Computed values

When AgAlSe$_{2}$ (P4$_{2}$/m, tetragonal) is calculated with LDA, the calculated lowest direct band-gap energy E$_{dir}$ is 2.652 eV. When AgAlSe2 (I-42d) is measured, the band gap is 2.55 eV.